First-principles data

At the DFT (PBEsol) level, CrN (I4/mmm) (at a pressure of 10 GPa) shows a volume of 8.2 A^3/atom. When CrN (Fm-3m) at ambient pressure is measured, the volume is 8.92 Å³/atom (diffraction). At the MACE-MPA-0 (machine-learned potential) level, SnGeTe2 (C2/m) (R-3m ordering) shows a volume of 29.8 A^3/atom. According to PET-OMAD-S (machine-learned potential), CuSe (P42/mmc) has a volume of 20.1 A^3/atom. In experiments on CuSe (P63/mmc), the volume is 19.31 Å³/atom (diffraction). According to DFT (PBE), tetragonal SrTiO3 (I4/mcm) has a volume of 12.3 A^3/atom. Experiment gives it a volume of 11.84 Å³/atom (diffraction). At the PET-OMAD-S (machine-learned potential) level, CsKPb2Br6 (P4/mmm) shows a volume of 40.3 A^3/atom. According to MACE-MPA-0 (machine-learned potential), B3As2Sb (P3m1) (uniaxial [0001] strain of -0.8%) has a volume of 15.3 A^3/atom. At the PET-MAD-S 1.6 (machine-learned potential) level, SnGe5 (C2/m) shows a volume of 24.9 A^3/atom. At the optB88-vdW level, Ni3In2Bi2 (C2/m) (ε_biax = +4.5% in the (100) plane) shows a volume of 21.6 A^3/atom. According to Stillinger-Weber (force field), Zn5Se2Te3 (R3m) (ε_biax = -3.6% in the (0001) plane) has a volume of 25.1 A^3/atom. According to CHGNet 0.3.0 (machine-learned potential), theta-Al2O3 (C2/m) has a volume of 9.7 A^3/atom. Experiment gives it a volume of 9.37 Å³/atom (diffraction). According to DFT (PBEsol), CuGa2SiN4 (P-6m2) (ε_biax = +2.25% in the (0001) plane) has a volume of 10.6 A^3/atom. According to Stillinger-Weber (force field), CdHgS2 (P3m1) (uniaxial [0001] strain of -2%) has a volume of 24.7 A^3/atom. According to DFT (PBEsol), ZrRuBi (P-62m) (at a pressure of 2 GPa) has a volume of 19.4 A^3/atom. At the GFN1-xTB (tight binding) level, CSi2N4 (P2_1/m) shows a volume of 9.4 A^3/atom. According to PBE+D3(BJ), BaZrTe6 (Amm2) (ε_biax = -0.75% in the (001) plane) has a volume of 29.9 A^3/atom. At the PET-OMAD-S (machine-learned potential) level, Zn2HgSeTe2 (I-4m2) shows a volume of 28.1 A^3/atom. At the SevenNet-l3i5 (machine-learned potential) level, tetragonal PbTiO3 (P4mm) (+3.6% uniaxial strain along [001]) shows a volume of 14.5 A^3/atom. Experiment gives unstrained PbTiO3 (P4mm) a volume of 12.66 Å³/atom (90 K, diffraction). At the MACE-MPA-0 (machine-learned potential) level, M-YTaO4 shows a volume of 12.7 A^3/atom. In experiments on YTaO4 (P2/c), the volume is 12.21 Å³/atom (diffraction). According to DFT (PBEsol), Pb3SSe2 (Immm) has a volume of 27.5 A^3/atom. According to SevenNet-0+D3(BJ) (machine-learned potential), GaSbSe2Te (R3m) has a volume of 25.5 A^3/atom. According to PET-OMat-S (machine-learned potential), Ga4NP2As (R3m) has a volume of 19.2 A^3/atom. According to LAK, Sr2N (R-3m) has a volume of 30.4 A^3/atom. According to r²SCAN+D3(BJ), beta-BiI has a volume of 40.9 A^3/atom. In the lab, it shows a volume of 39.78 Å³/atom (diffraction). At the MACE-MPA-0 (machine-learned potential) level, NaI (Fm-3m) shows a volume of 34.9 A^3/atom. Experimentally, it has a volume of 33.90 Å³/atom (diffraction).